Simulation summary

We ran r²SCAN on wurtzite BP and found that its θD from elastic constants is 1100 K. Experiment gives BP (F-43m) a Debye temperature of 985 K.

We ran GGA-PBEsol on Lu2ScAlO6 [P4/mmm] and found that its θD from elastic constants is 556.9 K.

When inverse spinel Cd2SnO4 [Imma] is calculated with MACE-MPA-0 (machine-learned potential), the θD from elastic constants is 333.9 K.

We ran rev-vdW-DF2 on RuAsP [Pmn21] and found that its θD from elastic constants is 536.6 K.

When TaNb2N3 [Cm] is calculated with GGA-PBE, the θD from elastic constants is 711.7 K.

When cubic PbTiO3 (relaxed from Pmmm) is calculated with PBE+U, the θD from elastic constants is 494.6 K. When PbTiO3 (P4mm) is measured, the Debye temperature is 337 K (polycrystal, calorimetric, specific heat).

When ordered AlP0.5As0.5 [Cm] is calculated with PET-OMat-S (machine-learned potential), the θD from elastic constants is 445.1 K.

When SrCuO2 [P4/mmm] (on the lattice of CaCuO2) is calculated with GGA-PBEsol, the θD from elastic constants is 576.3 K.

When ordered In0.5Ga0.5P0.75Sb0.25 [Pm] is calculated with PET-MAD-S 1.6 (machine-learned potential), the θD from elastic constants is 292.5 K.

We ran GGA-PBE on HfNbC2 [P4/mmm] and found that its θD from elastic constants is 635.0 K.

When NaInF4 [R-3m] is calculated with GGA-PBE, the θD from elastic constants is 317.0 K.

When ZrAlB4 [Pmmm] is calculated with GGA-PBE, the θD from elastic constants is 831.8 K.

When Na2HCl [R-3m] is calculated with GGA-PBE, the θD from elastic constants is 325.5 K.

When ordered In0.4Ga0.2Al0.4Sb [R3m] is calculated with PBE+D3 (remark: doubtful), the θD from elastic constants is 226.7 K.

When ordered In0.4Ga0.6N [C2] is calculated with GFN1-xTB (tight binding), the θD from elastic constants is 368.0 K.

We ran GGA-PBE on Heusler ScPd2In and found that its θD from elastic constants is 269.8 K.

We ran GGA-PBEsol on HfSiO4 [Cmmm] and found that its θD from elastic constants is 661.7 K.

We ran GGA-PBEsol on MnS [Fm-3m] (remark: not the ground state) and found that its θD from elastic constants is 414.5 K. Experimentally, it has a Debye temperature of 419 K (NaCl type, from elastic constants).

We ran MACE-MPA-0 (machine-learned potential) on Ga2AlBSb4 [Cm] and found that its θD from elastic constants is 244.7 K.

We ran SevenNet-0 (machine-learned potential) on ThHf2O6 [P-31m] and found that its θD from elastic constants is 367.6 K.

When Ge3Si2C [Cm] is calculated with PET-OMAD-S (machine-learned potential), the θD from elastic constants is 405.0 K.

We ran GGA-PBEsol on TiTaSi2 [P-6m2] and found that its θD from elastic constants is 391.3 K.

We ran GGA-PBE on hexagonal-diamond Ge [P63/mmc] (lonsdaleite-type starting structure) and found that its θD from elastic constants is 335.0 K. In experiments on Ge (diamond, Fd-3m), the Debye temperature is 370 K (0 K).

We ran GGA-PBEsol on Fe [Fm-3m] (remark: doubtful) and found that its θD from elastic constants is 703.9 K. As measured, Fe (Im-3m) has a Debye temperature of 470 K (compiled low-temperature limit).